| Crystal | Space group | System | Functional | Remark | Result | observed |
|---|---|---|---|---|---|---|
| PtIrGe | F-43m | - | DFT (PBEsol) | - | formation enthalpy -0.2 eV atom⁻¹ | - |
| SnSi2O6 | C222 | +1.6% biaxial strain in the (001) plane | DFT (PBEsol) | - | length of lattice vector a 5.300 Å; unit-cell edge length b 9.707 Å; c 5.746 Å; theoretical density 3.043 g/cm^3; mean nearest-neighbor separation 1.658 Å; minimum first-shell distance around Sn 1.931 Å | - |
| NaAgO | #139 | relaxed from I4/mmm | revPBE+D3(BJ) | - | calculated direct band gap 1.557 eV | - |
| InGaPSb | P3m1 | - | PET-OMat-S (machine-learned potential) | - | lowest zone-center optical phonon frequency (negative if imaginary) 43.53 cm⁻¹ | - |
| Li8HfO6 | R-3 | - | WC | - | calculated energy band gap 5.5 eV | - |
| CaCO3 (calcium carbonate) | #40 | 10 GPa | GW (G₀W₀@PBE) | - | calculated energy band gap 7.4 eV | - |
| NbW2MoS8 | #156 | - | DFT-LDA | doubtful: it includes the strain energy of another functional's geometry | formation enthalpy -1.1 eV atom⁻¹ | - |
| GaAl6BAs8 | #111 | - | DFT (PBE) | - | conduction-band effective mass 0.17 m0 | - |
| Zn2PBr | #160 | (0001) biaxial strain, ε = -1% | PBE+D3(BJ) | - | lowest zone-center optical phonon frequency (negative if imaginary) 54.03 cm⁻¹ | - |
| FePtNi2 | #25 | ε_[100] = +0.75%, uniaxial | EAM (force field) | - | cell volume per atom 12 A^3/atom | - |
| MgZnO2 | Cm | +2% biaxial strain in the (010) plane | DFT (PBEsol) | - | strain energy 4.824 meV/atom; average in-plane normal stress (+ tensile, − compressive) 3.668 GPa | - |
| Al2NP | #115 | (110) biaxial strain, ε = +2.4% | PET-OMAD-S (machine-learned potential) | - | strain energy 9.796 meV/atom; average in-plane normal stress (+ tensile, − compressive) 4.134 GPa | - |
| SnPbSeTe | P21/m | +1.2% biaxial strain in the (100) plane | DFT (PBEsol) | - | average in-plane normal stress (+ tensile, − compressive) 1.026 GPa | - |
| Sc2GaN3 | #12 | ε_[100] = -1%, uniaxial | DFT (PBE) | - | conduction-band effective mass 0.37 m0 | - |
| cubic SrTiO3 | Pm-3m | +1.6% biaxial strain in the (001) plane | PET-OMat-S (machine-learned potential) | - | cell volume per atom 13 A^3/atom | unstrained SrTiO3 (Pm-3m): volume 11.85 Å³/atom (diffraction) |
| ordered Zr0.5Hf0.5S2 | #115 | - | DFT (PBE) | - | cell volume per atom 21 A^3/atom | - |
| Li3In | #225 | ε_[110] = +3%, uniaxial | SevenNet-0 (machine-learned potential) | - | strain energy 0.801 meV/atom; stress along the uniaxial loading direction (positive for tension) 0.590 GPa | - |
| hexagonal-diamond germanium | #194 | - | PET-OMat-S (machine-learned potential) | without LO-TO splitting | highest-frequency Γ mode without LO–TO splitting 276 cm⁻¹ | highest zone-centre phonon 299 cm⁻¹ (4-layer polytype, powder, Raman) |
| SnSi3 | P-4m2 | on the lattice of GeSi3 | DFT (PBEsol) | doubtful | DOS within ~0.2 eV of E_F 0.032 states/eV per atom | - |
| Li2TaNbO6 | #146 | - | DFT (PBE) | - | length of lattice vector a 5.189 Å; c 13.96 Å; theoretical density 5.873 g/cm^3; mean nearest-neighbor separation 1.940 Å | - |
| MoNi | #123 | - | DFT (PBE) | without LO-TO splitting | highest-frequency Γ mode without LO–TO splitting 273 cm⁻¹ | - |
| YIn2AlO6 | #146 | uniaxially strained by +1.6% along [0001], zero transverse strain | SCAN | - | calculated direct band gap 2.940 eV | - |
| Sc4Y2O9 | #146 | - | DFT (PBE) | - | calculated direct band gap 3.800 eV | - |
| TaGeSi | #107 | - | DFT (PBEsol) | - | theoretical density 10.29 g/cm^3; mean nearest-neighbor separation 2.708 Å; length of lattice vector a 3.309 Å; c 8.302 Å; avg. NN distance at the Ta site (10 neighbors) 2.727 Å | - |